Computed values

| Compound | Space group | Case | Method | Result | observed |
|---|---|---|---|---|---|
| Ca4NaB3N6 | Im-3m, No. 229 | - | HSE06 | computed energy gap 3.2 eV | - |
| TaNiSi | Pnma | (112) surface, no spin | r2SCAN | electron work function 4.7 eV | - |
| Sn2Mg2As3P | C2, No. 5 | - | r²SCAN+rVV10, without spin-orbit coupling, over all directions | effective mass of electrons 0.12 m_e | - |
| Cr15Ta16O88S | R3m, No. 160 | - | HSE06 | computed energy gap 3.1 eV | - |
| Be2ZnS3 | Cc, No. 9 | - | r2SCAN | ρ 3.11 g cm⁻³; E_compound − E_competing phases 17 meV atom⁻¹; cohesive energy E_c 4.11 eV atom⁻¹ | - |
| AgHgVO4 | C2 | - | r2SCAN | ρ 7.07 g cm⁻³; E_compound − E_competing phases 28 meV atom⁻¹; cohesive energy E_c 4.17 eV atom⁻¹ | - |
| Ir3Ta2B5 | Imm2, No. 44 | - | r2SCAN | magnetic moment 0.0 μ_B/atom | - |
| BaMgF4 | Cmc21 | - | HSE06 | computed energy gap 9.3 eV | optical gap = 9.5 eV (absorption onset from transmission and excitation spectra) |
| HgAg2SiTeSe3 | Cm, No. 8 | neutral vacant Ag site | r²SCAN+rVV10 with the RPA's correction | silver vacancy energy E_vac with the random-phase approximation (RPA) correction 0.34 eV | - |
| TlHf3(100) slab | I4/mmm, No. 139 | - | r2SCAN | specific surface energy 1.8 J/m² | - |
| In5Cu2Ti4 | P2/m, No. 10 | - | r2SCAN | volume per atom 18 Å^3/atom | - |
| LaPd2Ge2 | I4/mmm | (001) surface | r2SCAN | specific surface energy 1.3 J/m² | - |
| Zr5C4 | R-3m, No. 166 | P at infinite dilution | r2SCAN | solution enthalpy ΔH_sol of phosphorus -2.12 eV; solution energy of P at the solubility limit 1.21 eV; ΔV per P atom 8.3 Å^3 | - |
| CuSn2As3 | Cc | - | r²SCAN with spin-orbit coupling | r2SCAN momentum separation of the Weyl points (WPs) lying closest to E_F 0.00 Å⁻¹ | - |
| SnCdAg2Te3Se | Cm, No. 8 | - | r²SCAN+rVV10 | ρ 5.94 g cm⁻³; E_compound − E_competing phases 44 meV atom⁻¹; cohesive energy E_c 2.93 eV atom⁻¹ | - |
| FeB31N32 | Imm2, No. 44 | - | vdW-DF3-opt2 | volume per atom 9 Å^3/atom | - |
| Ta5P6 | P6_3/mcm, No. 193 | no spin | r2SCAN | ΔE_f -0.6 eV atom⁻¹ | - |
| HgMgS2 | I-42d, No. 122 | - | r²SCAN+rVV10 | magnetic moment 0.0 μ_B/atom | - |
| gamma-Sr2GeSe4 | - | - | r²SCAN+rVV10 | shear modulus 18 GPa; elastic modulus (E) 45 GPa | - |
| niobium | - | - | r2SCAN | ΔE_f 0.0 eV atom⁻¹ | - |
| Rh7GaBa8F40 | P-1, No. 2 | - | r2SCAN | bulk modulus K 56 GPa | - |
| GaHg2CuS4 | I-4, No. 82 | - | the study of doping limits (r²SCAN+rVV10, against HSE06's band edges) | n-type doping limit below the conduction band minimum 0.00 eV; VBM-referenced Fermi energy at the hole-doping limit 0.21 eV | - |
| NiBaGe | Pnma, No. 62 | O in an interstitial position | r2SCAN | E_b of one added O atom 3.50 eV; partial atomic volume of a single added O atom 6.5 Å^3; change in total magnetization of the cell upon insertion of one O atom 0.00 μB | - |
| CaGaP | P4/nmm | - | r2SCAN | volume per atom 23 Å^3/atom | - |